formula; space group; case; method; remark; highest phonon wavenumber at q = 0 (without LO–TO splitting) [1/cm]; measured
MgSnN2; P3m1; on the lattice of MgGeN2; PBE+D3(BJ); without LO-TO splitting; 758; -
ordered In0.5Ga0.5Sb; P3m1, trigonal; -2% equibiaxial strain in (10-10); DFT-LDA; without LO-TO splitting; 218; -
FeNi6Pt; Pmm2, orthorhombic; -; PET-OMat-S (machine-learned potential); without LO-TO splitting; 269; -
CuPt-type In0.5Ga0.5P; -; -; r2SCAN meta-GGA; without LO-TO splitting; 358; In0.5Ga0.5P (alloy, F-43m): highest zone-centre phonon = 372 cm⁻¹ (infrared transmission)
SbGa2As3; P3m1; -; r2SCAN meta-GGA; without LO-TO splitting; 277; -
NbW3Se8; P-6m2; -; r2SCAN+rVV10; without LO-TO splitting; 323; -
ordered Sc0.5In0.5N; R-3m, rhombohedral; -; PET-OMAD-S (machine-learned potential); without LO-TO splitting; 569; -
Al7Rh; Pmmm, orthorhombic; -; MACE-MPA-0 (machine-learned potential); without LO-TO splitting; 356; -
ScSbSe3; R3m; -; PET-OMAD-S+D3(BJ) (machine-learned potential); without LO-TO splitting; 272; -
Sc4AlN5; I4/mmm; -; DFT (PBE); without LO-TO splitting; 750; -
Zn3SSeTe; P3m1; -; Stillinger-Weber (force field); without LO-TO splitting; 422; -
cubic Laves phase MgZn2; -; -; DFT (PBEsol); without LO-TO splitting; 277; -
MnP-type IrSi; -; [100], [010] shear strain component = +6.75%; MACE-MPA-0 (machine-learned potential); without LO-TO splitting; 445; -
α-N4Si3; -; -0.5% equibiaxial strain in (10-10); DFT (PBEsol); without LO-TO splitting; 1022; unstrained N4Si3 (P31c): highest zone-centre phonon = 1034 cm⁻¹ (powder, Raman spectroscopy at room temperature)
GeBi4Te7; P-3m1; -; GFN1-xTB (tight binding); without LO-TO splitting; 194; -
InN6Sc5; P2/m, monoclinic; under uniaxial strain of +2% in the [010] direction; MACE-MPA-0 (machine-learned potential); without LO-TO splitting; 617; -
ordered Cd0.5Hg0.5S; P3m1, trigonal; -; DFT-LDA; without LO-TO splitting; 310; -
NdBC; I4mm; -; PET-OMat-S (machine-learned potential); without LO-TO splitting; 1433; -
marcasite-type OsP2; -; under uniaxial strain of +2% in the [100] direction; DFT (PBEsol); without LO-TO splitting; 531; -
AlIn5P6; P3m1, trigonal; -; GFN1-xTB (tight binding); without LO-TO splitting; 374; -
purple plague (Al2Au); Fm-3m, cubic; under uniaxial strain of -0.75% in the [001] direction; DFT (PBEsol); without LO-TO splitting; 272; -
R8 Si; -; -0.5% equibiaxial strain in (0001); DFT (PBEsol); without LO-TO splitting; 488; unstrained Si (Fd-3m): highest zone-centre phonon = 523 cm⁻¹ (298 K, Raman scattering)
LaO3Sc; P3m1, trigonal; -; SevenNet-0 (machine-learned potential); without LO-TO splitting; 589; -
CuPt-ordered Ga0.5Al0.5As; -; -; MACE-MPA-0 (machine-learned potential); without LO-TO splitting; 330; -